With SevenNet-l3i5 (machine-learned potential), we obtain for cubic tetranickel nitride a volume per atom of 10.2 Å³ per atom.
Calculations on ordered NbAs₀.₇₅P₀.₂₅ (C2, no. 5) (-0.8% biaxial strain in the (010) plane) with PET-MAD-S 1.6+D3(BJ) (machine-learned potential) yield a volume per atom of 16.7 Å³ per atom.
Calculations on Pd6GeSi2 (P-6) with SevenNet-0 (machine-learned potential) yield a volume per atom of 14.9 Å³ per atom.
With rev-vdW-DF2, we obtain for Re4Se3Te5 (Pm) a volume per atom of 24.0 Å³ per atom.
With MACE-MPA-0 (machine-learned potential), we obtain for LuNi₂Si₂ (lutetium nickel silicide) (I4/mmm, no. 139) a volume per atom of 14.7 Å³ per atom.
With MACE-MPA-0 (machine-learned potential), we obtain for LuTiTeO₆ (P312, no. 149) a volume per atom of 12.7 Å³ per atom.
Calculations on alpha-cesium tin iodide (-1.6% biaxial strain in the (111) plane) with PET-MAD-S 1.6 (machine-learned potential) yield a volume per atom of 47.5 Å³ per atom. In the lab, unstrained CsSnI3 (Pnma) shows a volume of 43.59 Å³/atom (300 K, diffraction).
Calculations on TiYAl₂O₆ (titanium yttrium aluminum oxide) (P4/mmm, no. 123) (at 20 GPa) with MACE-MPA-0 (machine-learned potential) yield a volume per atom of 9.2 Å³ per atom.
Calculations on BaCrSb₂ (barium chromium antimonide) (I4/mmm, no. 139) with SevenNet-0 (machine-learned potential) yield a volume per atom of 30.1 Å³ per atom.
With DFT (PBEsol), we obtain for Mo₅B₂Si (T2) (at 7.5 GPa) a volume per atom of 12.1 Å³ per atom. In experiments on Mo5B2Si (I4/mcm) at ambient pressure, the volume is 12.46 Å³/atom (diffraction).
With DFT (r2SCAN), we obtain for cesium silver indium chloride double perovskite (Fm3̄m, no. 225) a volume per atom of 29.1 Å³ per atom. Measurements on it find a volume of 28.68 Å³/atom (213 K, diffraction).
With DFT (LDA), we obtain for SnO (tin monoxide) (Cmc2₁, no. 36) a volume per atom of 16.8 Å³ per atom. Experiment gives SnO (Cmc21) a volume of 19.88 Å³/atom (diffraction).